Computed values

We ran DFT (PBEsol) on InTe in Immm and found that its B0 is 49 GPa. Experimentally, InTe (I4/mcm) has a bulk modulus of 28.7 GPa (high-pressure diffraction).